- Nb2MnCo3 [P6_3/mmc]: PET-OMat-S (machine-learned potential) atomic volume 12.9 Å³/atom
- AgCl (silver chloride) [P6_3mc]: GGA-PBE atomic volume 28.0 Å³/atom; vs experimental value: AgCl (Fm-3m): volume 21.33 Å³/atom (diffraction)
- Cr3AgN [P-4m2]: PET-OMat-S (machine-learned potential) (remark: doubtful) atomic volume 11.8 Å³/atom
- TiNi (nitinol) [R-3m], at p = 9 GPa: TPSS atomic volume 12.7 Å³/atom; vs experimental value: TiNi (P21/m) at ambient pressure: volume 13.68 Å³/atom (diffraction)
- wurtzite SiGe [P6_3mc], at p = 2 GPa: DFT-LDA atomic volume 20.4 Å³/atom
- CoAl (cobalt aluminide) [Cm]: SevenNet-0 (machine-learned potential) atomic volume 12.2 Å³/atom
- chalcopyrite silver aluminum selenide [I-42d], (110) plane strained biaxially by -1.5%: PET-MAD-S 1.6 (machine-learned potential) atomic volume 24.2 Å³/atom; vs experimental value: unstrained AgAlSe2 (I-42d): volume 23.83 Å³/atom (diffraction)
- RhNiAl2 [P4/mmm]: GGA-PBE atomic volume 12.9 Å³/atom
- IrCu [P-6m2], (0001) plane strained biaxially by +2.25%: PET-OMat-S (machine-learned potential) atomic volume 13.9 Å³/atom
- TaCrP2 [P3m1]: GGA-PBE atomic volume 18.0 Å³/atom
- AlB2N3 [Cmc2_1]: GGA-PBE atomic volume 7.3 Å³/atom
- ZrGe2SiO8 [P3]: GGA-PBEsol atomic volume 19.4 Å³/atom
- La3Zn [Pm-3m]: optB88-vdW atomic volume 31.6 Å³/atom
- ScCu2InO4 [P-3m1]: LDA+U atomic volume 12.8 Å³/atom
- Na2MnRhF7 [Imma]: PBE+U atomic volume 14.0 Å³/atom
- Sn2Ge3Si3 [Cm]: GGA-PBEsol atomic volume 24.2 Å³/atom
- Bi2RuFeO6 [R3], +3% uniaxial strain parallel to [0001]: GGA-PBE atomic volume 13.0 Å³/atom
- YScAlN3 [Imm2]: GGA-PBEsol atomic volume 11.4 Å³/atom
- RhNi5Al6 [P4/mmm]: r²SCAN atomic volume 12.0 Å³/atom
- RuSi2 [Fm-3m]: DFT-LDA atomic volume 14.7 Å³/atom
- Ta2VN3 [P-6]: GGA-PBEsol atomic volume 10.5 Å³/atom
- chalcopyrite copper indium sulfide [I-42d]: r²SCAN atomic volume 21.2 Å³/atom; vs experimental value: volume 21.20 Å³/atom (diffraction)
- Co3NiSi4 [R3], +2% biaxial strain in the (11-20) plane: PET-OMAD-S (machine-learned potential) atomic volume 10.9 Å³/atom
- Ti2SiGe [Pmma]: GGA-PBEsol atomic volume 16.9 Å³/atom